Computed values

crystal & space group & system & method & remark & result & experimental value \\
\hline
triclinic SiO2 (silicon(IV) oxide) & P-1 & - & DFT-r2SCAN & - & average volume per atom 17.3 A^3/atom & SiO2 (P3221): volume = 12.54 Å³/atom (diffraction) \\
Ta8W7Au6 & Fmmm & (001) surface & DFT-r2SCAN & - & work function 4.98 eV & - \\
monoclinic CuAlSi2N4 & Pc & Ni-for-Si substitution (Ni_Si) & the study of a defect (r2SCAN, against HSE06's band edges) & - & defect formation energy E_f (E_F at midgap, most favorable chemical potentials) 1.30 eV & - \\
cubic HfTaOs2 & Fm-3m & (331)-oriented surface & r2SCAN+rVV10 & - & work function 4.09 eV & - \\
cubic Zr4Cu4In3Sn & P-43m & - & DFT-r2SCAN & - & average volume per atom 19.9 A^3/atom & - \\
cubic Pt2In3Sn & Pn-3m & - & DFT-r2SCAN & - & modulus of rigidity (G) 33 GPa; Young's modulus 89 GPa & - \\
triclinic Mn4Rh6O19 & P-1 & - & DFT-r2SCAN & the magnetic order is undecided & net magnetization 0.28 Bohr magnetons per atom & - \\
rhombohedral HfTlB & R-3m & - & DFT-r2SCAN & - & net magnetization 0.00 Bohr magnetons per atom & - \\
Ba3NiC6 & P63/m & - & DFT-HSE06 & - & calculated bandgap energy 1.27 eV & - \\
triclinic Zn30SiTe29 & P1 & - & DFT-HSE06 & - & calculated bandgap energy 0.00 eV & - \\
L10 PdHg & - & - & DFT-r2SCAN & - & net magnetization 0.00 Bohr magnetons per atom & - \\
rock-salt CaO & Fm-3m & - & HSEsol & - & calculated bandgap energy 5.21 eV & band gap = 7.03 eV \\
KHf2As3 & P-3m1 & (01-13) surface & r2SCAN+rVV10 & - & work function 3.45 eV & - \\
cubic PbO (plumbous oxide) & P213 & - & DD-r2SCANH with spin-orbit coupling & - & calculated bandgap energy 3.42 eV & PbO (phase not stated): band gap = 2.8 eV \\
Ag16BiGa7B8O32 & I-4 & - & r2SCANh & - & E_f -1.44 eV/atom & - \\
hexagonal Mn3Fe3SiBP & P-6 & (10-10)-oriented surface & DFT-r2SCAN & - & surface energy σ 2.06 J/m² & - \\
wurtzite beryllium telluride & P63mc & - & HSE06 with spin-orbit coupling & - & difference between the direct and fundamental band gaps (HSE06+SOC) 0.63 eV; SOC-induced band gap narrowing (HSE06) 0.33 eV & - \\
Sc3Ta3Ru8Sn2 & Pm-3m & - & r2SCAN+rVV10 & - & E_f -0.63 eV/atom & - \\
monoclinic ThSn2S4 & P2/c & - & HSE06+D3 & - & calculated direct band gap 1.98 eV; calculated band-gap energy (incl. SOC) 1.43 eV; ρ_calc 5.68 g/cm3; formation energy ΔE_cp relative to the most competing phases 115 meV per atom & - \\
orthorhombic Ba5Bi2S2 & Cmc21 & - & r2SCAN+rVV10 & - & net magnetization 0.00 Bohr magnetons per atom & - \\
monoclinic RbGaPo2 & C2/c & - & DFT-r2SCAN & - & E_f -0.65 eV/atom & - \\
monoclinic Co3Ni2Pt & C2/m & - & DFT-r2SCAN & - & calculated bandgap energy 0.00 eV & - \\
trigonal BPO4NH3 & P3 & (01-11)-oriented surface & r2SCAN+D4 & may be polar & surface energy σ 1.06 J/m² & - \\
hexagonal CoNi3 & P63/mmc & - & DFT-r2SCAN & - & maximum local magnetic moment 2.08 μ_B; magnetic polarization J 1.15 T; modulus of the electron spin polarization P(E_F) 78 %; energy change from FM to the most stable non-FM ordering 70 meV per magnetic atom & CoNi3 (alloy, Fm-3m): ordered moment = 1.9 μB (for Co, neutron diffuse scattering); CoNi3 (Fm-3m): saturation moment per atom = 0.9 μB (extrapolated to 0 K and infinite field, magnetic induction) \\
tetragonal MgGeTeO6 & P42nm & - & DD-r2SCANH with spin-orbit coupling & - & calculated bandgap energy 4.43 eV & - \\
orthorhombic Sr3Cu2Ge3 & Cmcm & (041)-oriented surface & DFT-r2SCAN & - & surface energy σ 0.82 J/m² & - \\
orthorhombic Mn7Ni2Ga7 & Pmm2 & (122)-oriented surface, slab: large & RPBE & - & E_ads(H) from RPBE -0.46 eV; E_ads(N) from RPBE -0.38 eV; ΔE_H* − ΔE_N* (RPBE) -0.07 eV & - \\
tetragonal Pb2Bi2Cu2O4TeSe & P4mm & - & r2SCAN+rVV10 & - & calculated electronic band gap of an unsupported layer 0.17 eV & - \\
SnTe & Pm-3m & (210) surface & r2SCAN+rVV10 & perhaps lowered by a distortion & surface energy σ 0.17 J/m² & - \\
Ba5Sr2O5(O2)2 & P-1 & - & DFT-r2SCAN & - & modulus of rigidity (G) 39 GPa; Young's modulus 97 GPa & - \\
trigonal BiAlTe2 & P-3m1 & (10-13)-oriented surface & r2SCAN+rVV10 & perhaps lowered by a distortion & surface energy σ 0.24 J/m² & - \\
monoclinic Fe3Pd8 & C2/m & (113)-oriented surface & DFT-r2SCAN & - & surface energy σ 1.60 J/m² & - \\